{"formula": "(010)-oriented orthorhombic ordered Ge₀.₅Sn₀.₅O₂ surface", "sg": "Cmmm", "case": "film 6.6 angstroms in thickness", "xc": "PBE", "surface energy [J/m²]": 0.81}
{"formula": "(001)-oriented orthorhombic AgAs₂ surface", "sg": "Pnnm", "case": "film 6.8 angstroms in thickness", "xc": "PBE", "work function [eV]": 4.07}
{"formula": "zinc blende BN", "xc": "PBE", "volume [Å³ per atom]": 6.0, "experiment": "volume 5.91 Å³/atom (diffraction)"}
{"formula": "rhombohedral CdZnGe₂O₆", "sg": "R3", "xc": "HSE06@PBE", "computed widest gap near the Fermi level [eV]": 3.630, "computed gap between filled and empty levels [eV]": 3.630}
{"formula": "alpha-Bi2Pd", "sg": "C2/m", "xc": "PBEsol", "shortest distance between two atoms [Å]": 2.829}
{"formula": "rhombohedral ordered Al₁.₅Ga₀.₅O₃", "sg": "R3", "case": "Zr_Ga, substitution level 1/4", "xc": "PBE", "remark": "doubtful: it includes the strain energy of another functional's geometry", "substitution energy [eV]": -0.69}
{"formula": "(112̄0)-oriented rhombohedral ordered AlP₀.₅Sb₀.₅ surface", "sg": "R3m", "case": "film 4.1 angstroms in thickness", "xc": "PET-MAD-S 1.6 (machine-learned potential)", "surface energy [J/m²]": 0.54}
{"formula": "rhombohedral WS₂", "xc": "LDA", "computed smallest direct gap [eV]": 1.907, "experiment": "smallest direct gap 2.06 eV (3R, 77 K, A exciton transition energy, exciton binding not added)"}
{"formula": "PdAu", "case": "(001) thin film, parent-cubic {111} orientation, thickness of about 12 Å, with replacement of the outermost palladium by platinum", "xc": "PBEsol", "work function [eV]": 5.68}
{"formula": "(110)-oriented zinc blende InSb surface", "case": "film 14.1 angstroms in thickness", "xc": "PBE", "ionization energy [eV]": 4.52, "experiment": "ionisation energy 4.77 eV (single crystal, (110) face, photoelectric threshold)"}
{"formula": "(010)-oriented monoclinic InGa₅P₆ surface", "sg": "Cm", "case": "film 17.5 angstroms in thickness", "xc": "HSE06@PBE", "computed band gap [eV]": 1.66}
{"formula": "(001)-oriented orthorhombic MoPt₂ surface", "sg": "Immm", "case": "film 16.5 angstroms in thickness", "xc": "optB88-vdW", "density of states within about 0.2 eV of the Fermi level [states/eV per atom]": 0.756}
{"formula": "alpha-Fe", "xc": "PBEsol", "density of states within about 0.4 eV of the Fermi level [states/eV per atom]": 0.941, "spin polarisation near the Fermi level [%]": 34.76, "shear modulus (Hill average) [GPa]": 102.5, "Young's modulus (Hill average) [GPa]": 266.4, "elastic constant C11 [GPa]": 321.7, "largest spin moment on one atom [μB]": 2.092, "experiment": "shear modulus 81.6 GPa (293 K, soft), Young's modulus 205 GPa (polycrystal, mean of compiled measurements), C11 243.1 GPa (measured constants extrapolated to 0 K), ordered moment 2.18 μB (for Fe, net of 3d and 4s parts, neutron diffraction)"}
{"formula": "(110)-oriented beta-cristobalite SiO₂ surface", "sg": "I4̄2d", "case": "film 7.1 angstroms in thickness", "xc": "PET-OMat-S (machine-learned potential)", "surface energy [J/m²]": 1.90, "experiment": "SiO2 (phase not stated): mean surface energy 0.287 J/m² (surface free energy in vacuo)"}
{"formula": "rhombohedral KNa₄CuSb₂", "sg": "R3̄m", "xc": "SevenNet-0 (machine-learned potential)", "formation energy [eV per atom]": -0.37}
{"formula": "monoclinic Tl₃NSeS₂", "sg": "Cm", "xc": "PET-MAD-S 1.6 (machine-learned potential)", "remark": "doubtful: it relaxed to a cell whose proportions differ from the given one's by over 8%", "volume [Å³ per atom]": 24.8}